DFT results

formula	space group	case	theory	remark	result	measured
rock-salt ScN	Fm-3m	-	PBEsol	-	lattice parameter a 4.473 Å	a = 4.5 Å (diffraction)
Ir5Ru9	P3m1	substitutional Cu on the Ir site (CuIr) (site 2 of 5), 6.67% Cu	r2SCAN	-	lattice parameter a 2.711 Å; c 30.15 Å; mean dopant-site bond length (CN = 12) 2.706 Å; volume change per atom -0.383 %	-
GaAlP2	C2/m	As substituting for P (next to 2 Al, 1 Ga and 1 P), 1 in 16	r2SCAN	-	lattice parameter a 13.12 Å; unit-cell parameter b 3.862 Å; c 6.690 Å; mean dopant-site bond length (CN = 4) 2.423 Å; volume change per atom 0.753 %	-
orthorhombic CoMnSi	-	-	r2SCAN	-	lattice parameter a 5.775 Å; unit-cell parameter b 3.705 Å; c 6.741 Å; ρ 6.538 g/cm3; average nearest-neighbour interatomic distance 2.344 Å; average distance from Si to its 9 nearest neighbors 2.420 Å	a = 5.857, b = 3.688, c = 6.856 Å (diffraction, on the paper's own axes)
VB2F8	C2/m	substitutional O on the F site (O_{F}) (site 3 of 3), 12.5% O	r2SCAN+D3(BJ)	-	lattice parameter a 9.346 Å; unit-cell parameter b 6.097 Å; c 4.599 Å; mean nearest-neighbor distance d_NN of the dopant site 1.413 Å; volume change per atom -0.860 %	-
Pt2Y3Si3	Cmcm	substitutional Al on the Si site (AlSi) (9-fold site), 1 in 18	r2SCAN	-	lattice parameter a 4.266 Å; unit-cell parameter b 10.36 Å; c 14.24 Å; mean dopant-site bond length (CN = 2) 2.571 Å; volume change per atom 0.460 %	-
Mo2NbSiC4	P3m1	-	r2SCAN	-	lattice parameter a 3.235 Å; c 11.07 Å	-
ZnTiSc2N	P2/m	substitutional In on the Zn site (InZn), 1 in 6	r2SCAN	-	lattice parameter a 4.149 Å; unit-cell parameter b 4.370 Å; c 4.370 Å; mean dopant-site bond length (CN = 12) 3.075 Å; volume change per atom 0.920 %	-
Ag6CaSr	Pmm2	-	r2SCAN	-	lattice parameter a 4.727 Å; unit-cell parameter b 6.564 Å; c 5.904 Å; ρ 7.023 g/cm3; average nearest-neighbour interatomic distance 2.929 Å; average distance from Ag to its 6 nearest neighbors 2.861 Å	-
Zn2NiRh4Hf	P4/mmm	-	r2SCAN	-	lattice parameter a 4.289 Å; c 6.079 Å	-
orthorhombic CuGeO3	Pmma	Mg substituting for Cu, 25% Mg	r2SCAN+D3(BJ)	not the ground state	lattice parameter a 8.309 Å; unit-cell parameter b 2.947 Å; c 4.775 Å; mean dopant-site bond length (CN = 4) 1.972 Å; volume change per atom -0.669 %	-
Sr3Gd4O9	R3	-	PBEsol	-	lattice parameter a 5.964 Å; c 25.50 Å	-
Al2GaAs2Sb	P1	substitutional Ge on the Ga site (GeGa) (next to 3 As and 1 Sb), 1 in 4	r2SCAN	-	lattice parameter a 4.148 Å; unit-cell parameter b 7.185 Å; c 10.94 Å; mean dopant-site bond length (CN = 4) 2.608 Å; volume change per atom 1.032 %	-
β-ZnP2	-	-	r2SCAN	-	lattice parameter a 8.804 Å; unit-cell parameter b 7.268 Å; c 7.539 Å; cell angle beta (conventional cell) 102.4 deg	a = 8.863, b = 7.288, c = 7.56 Å (on the paper's own axes)
InSc5Y2N8	R3m	substitutional S on the N site (SN) (site 3 of 8), 1 in 24	r2SCAN	-	lattice parameter a 3.291 Å; c 64.28 Å; mean dopant-site bond length (CN = 6) 2.562 Å; volume change per atom 1.848 %	-
Al3Ga4N7	Cm	-	r2SCAN	-	lattice parameter a 13.68 Å; unit-cell parameter b 3.143 Å; c 7.698 Å	-